Simulation summary

orthorhombic CrNbWN3 (Imm2) | GGA-PBEsol | calculated density: 10.54 g/cm³ | mean nearest-neighbour distance: 2.074 angstrom | cell length a: 2.993 angstrom | b-axis lattice constant: 4.225 angstrom | c lattice constant: 9.236 angstrom | average W-site bond length (6 nearest neighbors): 2.164 angstrom
tetragonal TiBaO3 | GGA-PBE | calculated density: 5.763 g/cm³ | mean nearest-neighbour distance: 2.090 angstrom | cell length a: 3.991 angstrom | c lattice constant: 4.218 angstrom | minimum nearest-neighbour distance for Ti: 1.812 angstrom; vs lab value: density = 6.06 g/cm³ (tetragonal, single crystal, 299 K), a = 3.992, c = 4.038 Å (tetragonal perovskite, 300 K, high-resolution XRD)
orthorhombic Sn3C2Ge (Imm2) | GGA-PBEsol | calculated density: 6.478 g/cm³ | mean nearest-neighbour distance: 2.259 angstrom | cell length a: 3.753 angstrom | b-axis lattice constant: 11.43 angstrom | c lattice constant: 5.413 angstrom | mean distance between the Sn site and its first-shell neighbors: 2.221 angstrom
tetragonal CoIrSi4 (P4/mmm) | GGA-PBE | calculated density: 7.107 g/cm³ | mean nearest-neighbour distance: 2.352 angstrom | cell length a: 3.839 angstrom | c lattice constant: 5.762 angstrom | average Ir-site bond length (8 nearest neighbors): 2.478 angstrom
hexagonal InBe3 (P-6m2) | GGA-PBEsol | calculated density: 4.448 g/cm³ | mean nearest-neighbour distance: 2.380 angstrom | cell length a: 2.833 angstrom | c lattice constant: 7.617 angstrom | average In-site bond length (12 nearest neighbors): 2.821 angstrom
tetragonal K3PS4 (I-42m) | GGA-PBE | calculated density: 1.670 g/cm³ | mean nearest-neighbour distance: 2.480 angstrom | cell length a: 6.826 angstrom | c lattice constant: 11.80 angstrom | average K-site bond length (4 nearest neighbors): 3.165 angstrom
monoclinic Co3PdGe2Si2 (Pm) | GGA-PBE | calculated density: 7.535 g/cm³ | mean nearest-neighbour distance: 2.329 angstrom | cell length a: 5.372 angstrom | b-axis lattice constant: 3.236 angstrom | c lattice constant: 6.144 angstrom | lattice angle β of the conventional cell: 90.78 °
tetragonal AuAgF4 (I4/mcm) | GGA-PBE | calculated density: 6.645 g/cm³ | cell length a: 5.899 angstrom | c lattice constant: 10.94 angstrom | average Ag-site bond length (8 nearest neighbors): 2.572 angstrom; vs lab value: a = 5.791, c = 10.817 Å (synchrotron powder XRD)
hexagonal NbScS4 (P-6m2) | PBE+D3(BJ) | calculated density: 3.823 g/cm³ | mean nearest-neighbour distance: 2.495 angstrom | cell length a: 3.516 angstrom | c lattice constant: 10.79 angstrom | average Sc-site bond length (6 nearest neighbors): 2.484 angstrom
tetragonal FeMgO2 (P4/mmm) | GGA-PBE | calculated density: 4.529 g/cm³ | mean nearest-neighbour distance: 2.009 angstrom | cell length a: 3.774 angstrom | c lattice constant: 2.887 angstrom | average Mg-site bond length (8 nearest neighbors): 2.376 angstrom
fluorite-type Al2Pt | r²SCAN | calculated density: 8.050 g/cm³ | mean nearest-neighbour distance: 2.555 angstrom | cell length a: 5.901 angstrom | average Al-site bond length (4 nearest neighbors): 2.555 angstrom; vs lab value: density = 7.963 g/cm³ (X-ray), a = 5.92 Å (cF12)
trigonal AlRhRu (P3m1) | GGA-PBEsol | calculated density: 9.447 g/cm³ | mean nearest-neighbour distance: 2.588 angstrom | cell length a: 2.736 angstrom | c lattice constant: 6.262 angstrom | average Ru-site bond length (12 nearest neighbors): 2.687 angstrom